r2SCAN with the gap of HSE06, with independent particles gives Sr4BiO7 in P21 a film extinction coefficient at 248 nm of 0.47 and a film n at 248 nm of 2.12.
Experiment gives La2NiMnO6 (cation-ordered double perovskite, P21/c) a saturation moment per atom of 0.45 μB (powder, 5 K, magnetometry). r2SCAN meta-GGA gives rhombohedral lanthanum nickel manganite in R3̄, no. 148 a magnetization M of 0.50 μB/atom.
r2SCAN meta-GGA gives Hf2MoAl3 in R-3m a bulk modulus B of 147 GPa.
Boltzmann equation in r2SCAN predicts that LaGeBO₅ (lanthanum borogermanate) in P3₁, no. 144 has a proportion of κL due to wave-like phonon tunnelling at 300 K (Boltzmann equation, r2SCAN) of 13.77 %, an anisotropy factor κ_lat(max)/κ_lat(min) at T = 300 K from the BTE with the r2SCAN meta-GGA of 1.82, a lattice thermal conductivity along the least conductive direction at 300 K (r2SCAN) of 2.66 W/m-K, a mean relative spectral width of the phonon modes at 300 K from Boltzmann transport theory at the r²SCAN level of 2.05 % and a directionally averaged lattice thermal conductivity κL at 300 K from the r2SCAN phonon BTE of 3.38 W/m-K.
Boltzmann equation in r2SCAN gives Br₁₂RhTb₇ in R3̄, no. 148 a r2SCAN coherence fraction κC/(κP + κC) at 300 K of 17.48 %, an anisotropy factor κ_lat(max)/κ_lat(min) at T = 300 K from the BTE with the r2SCAN meta-GGA of 1.03, a minimum principal component of κph(300 K) from the BTE at the r²SCAN level of 0.57 W/m-K, a r2SCAN average phonon linewidth-to-frequency ratio at 300 K of 3.3 % and a directionally averaged lattice thermal conductivity κL at 300 K from the r2SCAN phonon BTE of 0.57 W/m-K.
the Bethe-Salpeter equation for an X-ray absorption spectrum (on r2SCAN's bands) predicts that beta-zirconium nitride iodide has a X-ray absorption cross section at the first maximum of the nitrogen K edge from the Bethe–Salpeter equation of 2.08 Mb.
r2SCAN+rVV10 gives BaLaCuSe3 in Pnma a magnetization M of 0.00 μB/atom.
r2SCAN meta-GGA gives AlO₆Sc₃ in R3̄, no. 148 a volume per atom of 11.0 Å³/atom.
Experimentally, RhSbTe (pyrite type) has a density of 8.96 g/cm³ (298 K, X-ray density). r2SCAN meta-GGA predicts that RhSbTe in P2₁3, no. 198 has a mass density of 8.73 g/cm^3, a ΔE vs. competing phases of -59 meV/atom and a cohesive energy of 3.97 eV atom⁻¹.
r2SCAN+U, with HSE06's ε∞ gives SnVO4 in Cmmm a static εr of 40.6.
HSE06, intrinsic part, bands filled at 300 K predicts that epsilon-tantalum mononitride in P6̄2m, no. 189 has an intrinsic spin Hall conductivity calculated with HSE06 of -102 ħ/e S/cm.
r2SCAN meta-GGA gives the (102) facet of Ag₂GaInTe₄ in I4̄, no. 82 a surface energy of 0.32 J m-2.
strained cells' levels (r2SCAN, without spin-orbit coupling) predicts that BeTe in F-43m (temperature: 600, bands: hse06, carriers: electrons, doping: 19) has a conduction-band deformation potential of 2.8 eV.
r2SCAN meta-GGA predicts that the (100) facet of FeGa₂Mn in P4/mmm, no. 123 has a surface energy of 1.48 J m-2.
r2SCAN meta-GGA predicts that BaNi2Si2 in Cmcm has a formation enthalpy of -0.59 eV atom⁻¹.
r2SCAN meta-GGA gives the (213̄1) facet of BSi₂Ti₆ in P6̄2m, no. 189 a surface energy of 2.53 J m-2.